Calculated properties

| Crystal | Space group | Case | Method | Remark | Theoretical minimum direct band gap [eV] | lab value |
|---|---|---|---|---|---|---|
| ordered Hf0.5Zr0.5GeO4 | I-4 | ε_[110] = +0.5%, uniaxial | HSE06@PBE | - | 5.993 | - |
| Al5N2P2As | Cm | - | LAK | doubtful: the gap is so narrow that the bands may be crossed or inverted | 0.043 | - |
| ordered MgS0.5Te0.5 | P4/mmm | P = 2 GPa | r²SCAN | - | 1.861 | - |
| CuAu-ordered In0.5Ga0.5P | P-4m2 | - | GGA-PBE | - | 0.756 | In0.5Ga0.5P (alloy, F-43m): band gap = 1.9 eV (295 K) |
| PbSnTe2 | R-3m | - | SCAN | - | 0.432 | - |
| WMoS4 | - | sheet, +0.5% biaxial strain in its plane | PBE0@PBE | - | 2.923 | - |
| cubic SrTiO3 | - | (001) biaxial strain, ε = +3% | LDA (VWN) | - | 2.008 | unstrained SrTiO3 (cubic perovskite, Pm-3m): smallest direct gap = 3.75 eV (Γ-Γ) |
| Pb2HfTiO6 | P4/mmm | - | mBJ | - | 2.289 | - |
| Pb2ZrTiO6 | P4mm | - | GLLB-SC | - | 3.969 | - |
| Al3SbAs2 | P3m1 | - | GW (G0W0 from PBE) | - | 1.319 | - |
| PbBaZr2O6 | P4/mmm | ε_[100] = +1%, uniaxial | HSE | - | 4.774 | - |
| SiS2-type BeI2 | - | - | HSE | - | 4.929 | - |
| ordered MgCdPBr0.5Cl0.5 | C2 | ε_[010] = +1.5%, uniaxial | HSE06@PBE | - | 2.693 | - |
| ordered In0.5Ga0.5S0.375Se0.625 | P3m1 | - | RPBE+D3 | - | 0.691 | - |
| ordered Sc0.25Al0.75N | P-43m | - | WC | - | 3.691 | - |
| WO2 | P6_3/mmc | - | HSE06@PBE | - | 2.268 | - |
| hexagonal LaCl3 | - | - | HSE | - | 5.689 | band gap = 7.0 eV |
| ordered Mg0.5Zn0.5O | P3m1 | - | r²SCAN | - | 2.313 | Mg0.5Zn0.5O (alloy, P63mc): band gap = 4.5 eV (film) |
| Rb2TaNbO6 | P4/mmm | +5.4% shear strain between [110] and [001] | HSE06@PBE | - | 3.616 | - |
| SrMgH4 | Cmc21 | at 2 GPa | HSE06@PBE | - | 4.208 | - |
| cubic diamond (C) | - | - | GW (G0W0 from LDA) | - | 7.377 | smallest direct gap = 7.02 eV (diamond, single crystal, 295 K, reflectance) |
| high quartz (SiO2) | - | (0001) biaxial strain, ε = -2% | HSE06@PBE | - | 7.551 | unstrained SiO2 (P42/mnm): optical gap = 8.75 eV (single crystal, 290 K, optical absorption threshold) |
| ScLuF6 | P2/m | - | PBE0 | - | 8.695 | - |
| tetragonal SrZrO3 | - | ε_[001] = -0.8%, uniaxial | HSE06@PBE | - | 5.570 | - |
| ordered Sn0.25Ge0.25Si0.5O2 | P3m1 | - | PBE0@PBE | - | 5.266 | - |
| pyrite-type MgTe2 | Pa-3 | - | HSE06@PBE | - | 1.788 | - |
| SrAl6ZrO12 | C2 | (100) biaxial strain, ε = -3% | r²SCAN | - | 4.148 | - |
| Na2PtO6 | R-3 | P = 1.5 GPa | HSE06@PBE | - | 3.267 | - |
| delafossite AgAlO2 | R-3m | ε_[0001] = -2.4%, uniaxial | GGA-PBEsol | - | 2.788 | - |
| ordered Sn0.125Si0.875C | P3m1 | - | GFN1-xTB (tight binding) | - | 2.563 | - |
| Hf3ZrO8 | Amm2 | - | LDA | - | 4.418 | - |
| ordered AlSb0.25As0.75 | P-43m | - | HSE | - | 1.409 | - |